First-principles data

## monoclinic YSc4In2N7 (space group Cm)
DFT-PBEsol results
electron effective mass m*: 0.37 m_e

## monoclinic Sn2Ge2SeSTe2 (space group Pm), (001) in-plane biaxial strain of -3%
DFT (LDA) results
mean in-plane stress (negative in compression): -2.372 GPa

## wurtzite aluminum nitride (space group P63mc), uniaxially strained by +0.5% along [1-100]
HSE06@PBE results
calculated energy band gap: 5.50 eV
lab value: unstrained AlN (wurtzite, P63mc): band gap 6.2 eV (300 K, direct)

## orthorhombic MgHgF4 (space group Cmmm), (100) in-plane biaxial strain of +1.6%
HSE06@PBE results
calculated energy band gap: 4.00 eV

## monoclinic HfZrNb2N4 (space group P2/m), (001) in-plane biaxial strain of +0.8%
DFT-PBEsol results
d_max from Hf to its first coordination shell: 2.214 Å
out-of-plane strain normal to (001): -0.748 %

## CuGaO2 (space group R3m), +1.5% uniaxial strain along [11-20]
DFT-PBEsol results
volume: 11.9 Å3/atom
lab value: unstrained CuGaO2 (R-3m): volume 11.32 Å³/atom (diffraction)

## hexagonal SiO2 (silica) (space group P6522), uniaxially strained by +1.5% along [0001]
DFT-r2SCAN results
strain energy: 1.203 meV/atom
applied uniaxial stress (σ > 0 for tension): 1.458 GPa

## cubic GeSi7 (space group P-43m), (001) in-plane biaxial strain of -2.25%
SCAN results
minimum optical phonon frequency ω_min at the Γ point (imaginary modes negative): 116.8 cm^-1

## Mn2SeTe (space group P-4m2)
PW91 results
remark: not the ground state
density of electronic states g(E) within roughly 0.2 eV on either side of the Fermi level: 0.513 states/eV per atom
Fermi-surface average of v_F: 2.244 10⁵ m/s
spin polarization P close to the Fermi level: -36.91 %
maximum spin magnetic moment on a single atom: 4.206 Bohr magnetons

## cubic AuAg2Sn (space group Fm-3m)
DFT-PBEsol results
volume: 18.5 Å3/atom

## orthorhombic Mn2SeSO8 (space group Amm2)
DFT-PBE results
volume: 13.2 Å3/atom

## monoclinic HfSiO4 (hafnium silicate) (space group P2), with the lattice vectors of TiSiO4
DFT-PBEsol results
calculated minimum direct band gap: 4.519 eV

## MgZnO2 (space group I-42d), +1% biaxial strain in the (100) plane
PBE+D3 results
strain energy: 0.393 meV/atom
mean in-plane stress (negative in compression): 0.560 GPa

## B3V3N8 (space group Pm)
DFT-PBE results
volume: 9.8 Å3/atom

## Bi4Sb (space group I4/mmm)
DFT-PBE results
ΔH_f: 0.15 eV/atom

## rutile tungsten dioxide
DFT-PBEsol results
volume: 10.9 Å3/atom
lab value: WO2 (P21/c): volume 11.09 Å³/atom (diffraction)

## vacancy-ordered double perovskite cesium hexachlorostannate (space group Fm-3m), ε_biax = +2.4% in the (001) plane, all other strains zero
GLLB-SC results
calculated minimum direct band gap: 5.170 eV
lab value: unstrained Cs2SnCl6 (Fm-3m): optical gap 4.39 eV (powder, UV-vis absorption edge)

## rhombohedral BiSbSTe2 (space group R3m)
PBE+D3(BJ) results
ΔH_f: -0.23 eV/atom

## PbSe, sheet, -2% biaxial strain in its plane
GFN1-xTB (tight binding) results
minimum optical phonon frequency ω_min at the Γ point (imaginary modes negative): 45.20 cm^-1

## monoclinic GeCO4 (space group Cc)
PW91 results
calculated energy band gap: 3.08 eV

## trigonal MoWN2 (space group P3m1)
WC results
remark: doubtful: it includes the strain energy of another functional's geometry
ΔH_f: -0.41 eV/atom

## Ga2PAs (space group Cm)
CHGNet 0.3.0+D3(BJ) (machine-learned potential) results
volume: 21.3 Å3/atom

## beta-silicon nitride (space group P63/m), relaxed from P63
DFT-PBE results
volume: 10.6 Å3/atom
lab value: volume 10.39 Å³/atom (200 K, diffraction)

## orthorhombic AlB3N4 (space group Imm2)
PBEsol+D3(BJ) results
remark: doubtful: it relaxed to a cell whose proportions differ from the given one's by over 8%
volume: 9.2 Å3/atom